First-principles data

Crystal  Symmetry  System  Functional  Remark  Result  measured
Mo2 Nb1 Re1 S8  P6̄m2, No. 187  biaxial ε_∥ = -1.6%, (0001) plane  PBE+D3(BJ)  -  net magnetization 0.0 Bohr magnetons per atom  -
Ir1 Ru2 Si4 Ti1  Pm, No. 6  -  PBEsol  -  mean distance between the Ru site and its first-shell neighbors 2.608 Å  -
Ga3 N5 Y2  I4/mmm, No. 139  -  PBEsol  without LO-TO splitting  maximum zone-center phonon frequency (no LO-TO splitting) 780 cm-1  -
SiGe  Cm  -1.5% uniaxial strain along [100]  PET-OMat-S (machine-learned potential)  -  average volume per atom 23 Å^3/atom  -
SnZn5S6  P3m1  -  PBE  -  ΔE_f -0.7 eV per atom  -
zinc blende indium nitride  -  -  r²SCAN  -  calculated energy gap 0.0 eV  band gap 0.61 eV (zincblende, direct)
Ge3 N8 Si2 Sn1  Pm, No. 6  [001], [010] shear strain component = +4.5%  PBE  -  E(ε) − E(0) 4.333 meV per atom; stress in shear 2.428 GPa  -
RbPbI2Br  P4/mmm  at 2 GPa  PBEsol  without LO-TO splitting  maximum zone-center phonon frequency (no LO-TO splitting) 144 cm-1  -
Ag1 Cl6 Li1 Tc1  R3, No. 146  -  optB88-vdW  -  ΔE_f -1.1 eV per atom  -
NaHgAs  P4/nmm  -  PBE+SOC  -  density of states within about 0.2 eV of the Fermi energy 0.140 states/eV per atom  -
Ag2 Al1 As1 Ir2  P4mm, No. 99  -  PET-MAD-S 1.6 (machine-learned potential)  -  elastic stiffness c11 186.8 GPa; elastic stiffness c12 111.8 GPa; elastic stiffness c13 78.96 GPa; elastic stiffness c33 207.3 GPa; elastic stiffness c44 -11.24 GPa  -
Mg5 O7 Zn2  R3̄m, No. 166  uniaxial strain ∥ [112̄0]: +1.5%  SevenNet-l3i5 (machine-learned potential)  -  average volume per atom 10 Å^3/atom  -
Ge1 S1 Se3 Sn1  P3m1, No. 156  uniaxial strain ∥ [11̄00]: -1%  HSE06  -  calculated E_g^dir 1.137 eV  -
Bi4 Ca1 Mg1 Mn2  Pmm2, No. 25  -  LDA  -  largest local magnetic moment (spin contribution) 3.283 μ_B  -
L10 NiFe  -  uniaxial strain ∥ [001]: +0.75%  EAM (force field)  -  E(ε) − E(0) 0.203 meV per atom; σ (uniaxial, tension positive) 0.858 GPa  -
cubic LaAlO3  Pm-3m  +2% uniaxial strain along [110], other dimensions held  PBE  without LO-TO splitting  maximum zone-center phonon frequency (no LO-TO splitting) 633 cm-1  -
gray antimony (Sb)  -  uniaxial strain ∥ [0001]: +1.2%  PBE  -  average volume per atom 32 Å^3/atom  unstrained Sb (R-3m): volume 30.14 Å³/atom (diffraction)
rock salt lead telluride  Fm3̄m, No. 225  -  revTPSS  -  average volume per atom 34 Å^3/atom  volume 33.73 Å³/atom (diffraction)
Ga1 In1 Se1 Te1  P6̄m2, No. 187  biaxial ε_∥ = +0.5%, (0001) plane  PBE+D3(BJ)  doubtful: differences from other cells or methods may come from unequal k-meshes, smearings or other settings; without LO-TO splitting  maximum zone-center phonon frequency (no LO-TO splitting) 275 cm-1  -
Al2 As1 Ga2 P3  Pm, No. 6  uniaxial strain ∥ [100]: +3.6%  PET-MAD-S 1.6 (machine-learned potential)  -  E(ε) − E(0) 9.966 meV per atom; σ (uniaxial, tension positive) 4.254 GPa  -
Co1 F7 Na2 Zn1  Ima2, No. 46  -  PBE+U  -  average volume per atom 13 Å^3/atom  -
TiW  Cmmm  +2% biaxial strain in the (001) plane  revPBE  -  average volume per atom 17 Å^3/atom  -
Cd1 Hg1 Se2  P4̄m2, No. 115  biaxial ε_∥ = -1.5%, (001) plane  PET-OMat-S (machine-learned potential)  without LO-TO splitting  maximum zone-center phonon frequency (no LO-TO splitting) 166 cm-1  -
Si4 Ta3 Zr1  Pmmm, No. 47  -  LDA  doubtful: it includes the strain energy of another functional's geometry  ΔE_f -0.3 eV per atom  -